First-principles data

GGA-PBEsol gives 4H-Si an atomic volume of 20.0 Å^3/atom. As measured, Si (Fd-3m) has a volume of 20.02 Å³/atom (298 K, diffraction). SG4 gives Zn$_{3}$Hg$_{3}$Se$_{4}$Te$_{2}$ (space group Cm) (-0.8% biaxial strain in the (100) plane) an atomic volume of 27.2 Å^3/atom. PET-OMat-S (machine-learned potential) predicts that In$_{3}$Cu$_{3}$Pd$_{4}$Ni$_{2}$ (space group P3m1) (at 6 GPa) has an atomic volume of 14.5 Å^3/atom. GGA-PBEsol gives NiCsF$_{3}$ (space group Pm-3m) (remark: not the ground state) an atomic volume of 14.4 Å^3/atom. Experiment gives NiCsF3 (P63/mmc) a volume of 17.60 Å³/atom (diffraction). PET-OMat-S (machine-learned potential) gives Bi$_{5}$AlBa$_{2}$ (space group I4mm) an atomic volume of 34.7 Å^3/atom. r²SCAN gives Ti$_{6}$C$_{5}$O (space group C2/m) an atomic volume of 10.1 Å^3/atom. MACE-MPA-0 (machine-learned potential) predicts that InAlCuAgTe$_{4}$ (space group I-4) has an atomic volume of 31.4 Å^3/atom. GGA-PBEsol predicts that ZnCuRhY$_{3}$In$_{3}$ (space group P-62c) has an atomic volume of 20.7 Å^3/atom. HSE predicts that AlInB8P6Sb4 (space group Pm) (+2% uniaxial strain along [010]) has an atomic volume of 16.4 Å^3/atom. HSE predicts that Zn$_{2}$TlKP$_{2}$ (space group P-3m1) has an atomic volume of 24.5 Å^3/atom. LAK gives SrCd2N2 (space group P-3m1) an atomic volume of 17.4 Å^3/atom. OFR2 predicts that TiGeO$_{4}$ (space group I-4m2) has an atomic volume of 11.1 Å^3/atom.